Computed values

Nb5SiAs2 [C2/c], neutral As-on-Si antisite, 32-atom cell, from the pure elements; SOGGA (remark: doubtful: it includes the strain energy of another functional's geometry); formation energy E_f: 0.8 eV
YMn2B2(100) surface [I4/mmm], film thickness 3.4 Å; LDA; DOS within ~0.2 eV of E_F: 0.991 states/eV per atom; degree of spin polarisation around E_F: -46.58 %; maximum atom-resolved spin moment: 2.716 μ_B
Ag3AsO4 [P-1]; r2SCANh; computed largest energy gap near the Fermi level: 1.101 eV; computed gap between the highest occupied and lowest unoccupied levels: 1.101 eV [lab value: Ag3AsO4 (P-43n): band gap = 1.6 eV (powder)]
Si5Ge3C2 [Cm]; r2SCAN; V/N: 16 Å3/atom
Bi2Te2Se [P21/m]; HSE06; computed energy gap: 0.8 eV [lab value: Bi2Te2Se (R-3m): band gap = 0.3 eV (n-type)]
B2 RuSi, Na(Si) center, 1-in-16 replacement; PBEsol (remark: doubtful); DOS within ~0.4 eV of E_F: 0.244 states/eV per atom
Ba2SnGe [P21/m], neutral V(Ge) center, cell size N_atoms = 32; PBEsol; DOS within ~0.4 eV of E_F: 0.565 states/eV per atom
Ni2Cu [I41/amd], (101) surface, 10.3 Å film; vdW-DF2; WF: 4.5 eV
Rh5Ge7 [I4mm], neutral Ge(Rh) center (5-fold site), cell size N_atoms = 36; HSE06; DOS within ~0.4 eV of E_F: 0.278 states/eV per atom
Sn4GeS4Se6 [P3m1], Si(Sn) center (site 2 of 4), 1-in-12 replacement; r2SCAN+D3(BJ); ΔE_sub: 0.1 eV
CoPt2O6(10-10) surface [P-31m], film thickness 13.2 Å; r2SCAN; surface energy per unit area: 2.6 J m-2
HfNi4Al3 [R-3m], neutral Ni-on-Hf antisite, 32-atom cell, from the pure elements; r2SCAN+rVV10 (remark: doubtful: it includes the strain energy of another functional's geometry); formation energy E_f: 1.3 eV
Pd2Au7 [P-31m], Ag(Au) center (next to 6 Au and 6 Pd), 1-in-21 replacement; HSE06; ΔE_sub: -0.1 eV
Ga3NP2(010) surface [Imm2], film thickness 21.9 Å; LDA (remark: doubtful: it includes the strain energy of another functional's geometry); surface energy per unit area: 1.0 J m-2
Mo2As2P [Cm]; HISS; DOS within ~0.4 eV of E_F: 0.221 states/eV per atom; mixing energy relative to Mo2P3 and Mo2As3 in the C2/m structure: 7.020 meV atom⁻¹
TiMo2NbSe8 [Pmm2]; r2SCAN+rVV10; V/N: 21 Å3/atom
shandite-type Ni3In2Se2, N(Se) center, 1-in-8 replacement; MACE-MPA-0 (machine-learned potential); ΔE_sub: 1.6 eV
Sr2ScRuO6 [C2/m], neutral Sr vacancy, 30-atom cell; r2SCAN (remark: not the ground state; doubtful); M_tot per cell: 7 μ_B
ScSbS3 [P21/m]; r2SCAN+D3(BJ); V/N: 23 Å3/atom
Cd3Se2Te [Imm2]; HISS; computed energy gap: 1.6 eV
Ag2TeI4 [I4/m], (100) surface, 16.0 Å film; r2SCAN; computed energy gap: 1.3 eV
Nb5CrRuPd [Pmm2]; PET-OMat-S (machine-learned potential); V/N: 17 Å3/atom
Pb7STe6 [P-1], Na substituting for Pb (site 4 of 4), 1 in 14; PBEsol; ΔE_sub: -0.4 eV
Fe2AgAl3(101) surface [P4/mmm], film thickness 10.9 Å; PBEsol; average nearest-neighbour interatomic distance: 2.442 Å; separation of the film's two opposite outermost atomic planes: 9.957 Å; minimum interatomic distance: 2.265 Å